GAM run on intermetallic Ta₂Mo in P4/nmm finished: frequency of the lowest Γ-point optical mode (negative values denote imaginary frequencies) = 88.17 cm-1
DFT-PBEsol run on strontium calcium arsenide (SrCa₂As₂) in P3̄m1 finished: effective mass of electrons = 0.66 mₑ
DFT-PBEsol run on intermetallic Ti₆Nb₂VZn₃ in Cmmm, biaxially strained by -1.2% in the (001) plane finished: frequency of the lowest Γ-point optical mode (negative values denote imaginary frequencies) = 50.19 cm-1
DFT-r2SCAN run on sodium lithium bismuth bromide (NaLi₂BiBr₆) in R3̄ finished: atomic volume = 29.3 A^3/atom
DFT-HSE06 run on Hf₄AlPC₂ in P6̄m2 finished: calculated E_gap = 0.00 eV
SCAN run on TiSiC2 in P-4m2, +2.4% uniaxial strain along [100], other dimensions held finished: calculated lowest direct band-gap energy E_dir = 0.879 eV
r2SCAN+D3(BJ) run on cadmium mercury zinc telluride (Cd₃HgZn₂Te₆) in P3m1 finished: calculated E_gap = 0.86 eV
DFT-PBEsol run on SrHfNbVO₈ in Cm finished: direction-averaged hole mass mh (harmonic mean) = 2.388 mₑ, G_Hill = 27.31 GPa, aggregate Young's modulus Y (VRH) = 69.83 GPa, ω_max(Γ) of the simulation cell = 941.4 cm-1, E_mix (ref. SrHfV₂O₈ and SrHfNb₂O₈, both C2/m) = 4.750 meV per atom, Poisson's ratio (Voigt–Reuss–Hill average) = 0.279
DFT-r2SCAN run on Cu4Zn2Si2Se5S3 in P1, +4.5% shear strain between [001] and [100] (remark: doubtful) finished: ⟨ε∞⟩ = 7.459, long-wavelength index of refraction (isotropic average) = 2.731
HSE06+D3 run on beta-GaS in P63/mmc, +3.6% shear strain between [1-100] and [0001] finished: calculated E_gap = 2.52 eV [experimental value: unstrained GaS (P63/mmc): band gap = 2.5 eV]
rMS-RPBEl run on intermetallic Hf₂Nb₂NiPd in P4mm (remark: doubtful: it includes the strain energy of another functional's geometry) finished: E_mix (ref. HfNbPd and HfNbNi, both P4/nmm) = 7.069 meV per atom
DFT-r2SCAN run on intermetallic VAuAl in P6₃/mmc (remark: not the ground state) finished: density ρ = 9.606 g/cm^3, mean NN distance = 2.637 Å, cell parameter a = 4.421 Å, c-axis lattice parameter = 5.614 Å, V-site bond length averaged over the 14 nearest neighbours = 2.898 Å
SevenNet-l3i5 (machine-learned potential) run on Lu4O4H3F in Pm finished: G_Hill = 53.67 GPa, aggregate Young's modulus Y (VRH) = 141.2 GPa, ω_max(Γ) of the simulation cell = 1220 cm-1, E_mix (ref. LuOH and LuOF, both R3̄m) = 12.08 meV per atom, Poisson's ratio (Voigt–Reuss–Hill average) = 0.315, polycrystalline longitudinal sound velocity = 4.684 km/s
HISS run on intermetallic Hf₂VMo₂ in R3̄m (remark: without LO-TO splitting) finished: ω_max(Γ) = 254 cm-1
revM11 run on 1T-SnSe₂ in P3̄m1, uniaxial [112̄0] strain of +3% finished: calculated E_gap = 5.04 eV [experimental value: unstrained SnSe2 (CdI2 type (C6), P-3m1): band gap = 1.0 eV (indirect)]
DFT-PBEsol run on TiWPtAl3 in Amm2, -3% uniaxial strain along [010] finished: density of states within about 0.2 eV of the Fermi energy = 0.301 states/eV per atom, strain energy = 5.918 meV per atom, σ_uniaxial (tensile > 0) = -4.267 GPa
GW (G0W0 from PBE) run on CaPbSeO₆ in P312 finished: calculated lowest direct band-gap energy E_dir = 3.243 eV
r2SCAN+SOC run on lutetium scandium boride (Lu₃ScB₈) in P6/mmm, biaxially strained by -1% in the (112̄0) plane finished: atomic volume = 10.6 A^3/atom
MS1 run on FrInS2 in C2/c finished: direction-averaged hole mass mh (harmonic mean) = 1.670 mₑ
DFT-HSE06 run on D022 VNi₃, biaxially strained by -1.5% in the (001) plane finished: frequency of the lowest Γ-point optical mode (negative values denote imaginary frequencies) = 210.5 cm-1
PET-MAD-S 1.6 (machine-learned potential) run on cubic CdO₂ finished: atomic volume = 12.5 A^3/atom
DFT-r2SCAN run on CuAlS2 in P-4m2, at 6 GPa (remark: without LO-TO splitting) finished: ω_max(Γ) = 486 cm-1 [experimental value: CuAlS2 (I-42d) at ambient pressure: highest zone-centre phonon = 446 cm⁻¹ (single crystal, 300 K, Raman scattering)]
DFT-PBEsol run on Mg₂Pb₃S₃Se₂ in R3̄m finished: elastic tensor component C13 = 47.09 GPa, elastic tensor component C33 = 100.6 GPa, elastic tensor component C44 = 42.81 GPa, Poisson's ratio (Voigt–Reuss–Hill average) = 0.284, polycrystalline longitudinal sound velocity = 3.999 km/s, transverse acoustic velocity vT in polycrystalline form = 2.197 km/s
PET-OMAD-S (machine-learned potential) run on beryllium cadmium tin phosphide (BeCdSn₂P₄) in I4̄ (remark: without LO-TO splitting) finished: ω_max(Γ) = 541 cm-1
GLLB-SC run on beryllium zinc telluride (BeZnTe₂) in Cm finished: effective mass of electrons = 0.41 mₑ
DFT-PBEsol run on lead tin sulfide (PbSn₄S₅) in C2/m finished: frequency of the lowest Γ-point optical mode (negative values denote imaginary frequencies) = 33.89 cm-1
DFT-r2SCAN run on magnesium tungsten selenide (MgWSe₄) in P2/c finished: density ρ = 6.114 g/cm^3, mean NN distance = 2.459 Å, cell parameter a = 5.932 Å, b lattice parameter = 7.599 Å, c-axis lattice parameter = 6.316 Å, ∠(a, c) of the conventional cell = 90.62 °
DFT-PBEsol run on BaGa in Cmcm finished: density of states within about 0.2 eV of the Fermi energy = 1.083 states/eV per atom, average Fermi velocity = 2.998 10⁵ m/s, direction-averaged Drude plasma frequency = 3.140 eV, direction-averaged ρλ = 17.39 10⁻¹⁶ Ω m²
DFT-HSE06 run on intermetallic HfZr₄Zn in P4/mmm finished: calculated E_gap = 0.00 eV
r2SCAN+D3(BJ)-ATM run on RuAsSe in P21/c (remark: doubtful: it includes the strain energy of another functional's geometry) finished: enthalpy of formation = -0.51 eV per atom
BEEF-vdW run on magnesium platinum selenide (MgPt₃Se₈) in R3̄m finished: enthalpy of formation = -0.35 eV per atom
PET-OMat-S (machine-learned potential) run on In3Al2N4Sb in Imm2 finished: frequency of the lowest Γ-point optical mode (negative values denote imaginary frequencies) = 41.30 cm-1